Simulation summary

* Hf3TiO8 (Fmm2), Ta substituting for Hf (4-fold site), 1 in 6: DFT (r2SCAN) total spin magnetic moment of the cell 1 μB, maximum local spin moment 0.442 μB
* InGaS2 (R3m): PBE+D3(BJ) volume 23.7 Å3/atom
* Mg3CuCl8 (P2/m): PBE+D3(BJ) maximum local spin moment 0.526 μB
* beta-TeO2 (Pbca), sheet, 2 layers: DFT (r2SCAN) EA 3.47 eV
* SrAu5 (P6/mmm): PET-OMat-S (machine-learned potential) volume 21.9 Å3/atom; vs experiment: volume = 21.10 Å³/atom (diffraction)
* Ni2SbPS6 (P31m): DFT (LDA) net magnetic moment μ 0.10 μB/atom
* Y2TaNbO8 (C2), Zr substituting for Y (site 2 of 2), 1 in 4: DFT (PBE) substitutional energy 2.02 eV
* BiCu (P63/mmc): DFT (PBE) cell parameter a 4.421 angstrom, lattice parameter c 5.189 angstrom, calculated density 10.31 g/cc, average nearest-neighbor distance 2.729 angstrom, shortest interatomic distance 2.595 angstrom
* InGaAlAs3 (010) surface (Imm2), 8.3 Å film: HSE06@PBE EA 3.67 eV
* MgZnSe2 (R-3m), Br substituting for Se, 1 in 26: DFT (LDA) (remark: doubtful: it includes the strain energy of another functional's geometry) substitutional energy -0.99 eV
* AuCu (100) surface (Pmmn), 8.4 Å film: DFT (PBE) mean density of states in a window of roughly ±0.2 eV centred on E_F 0.329 states/eV per atom
* GaInO3 (11-20) surface (R3c), 10.5 Å film: HSE06@PBE ionization energy 8.21 eV
* NaLiTaNbO6 (R3): hybrid DFT (HSE06) calculated energy band gap 4.41 eV
* In2GaAlO6 (R3), neutral O vacancy (site 1 of 2), 40-atom cell, from the pure elements: MACE-MPA-0 (machine-learned potential) formation energy E_f 5.03 eV
* FeAs4 (C2/c), (001) surface, 20.7 Å film: DFT (r2SCAN) (remark: doubtful) workfunction 4.97 eV
* W2Mo2Se7Te (Pm), 2D form, 2 layers: DFT (LDA) (remark: doubtful) EA 4.27 eV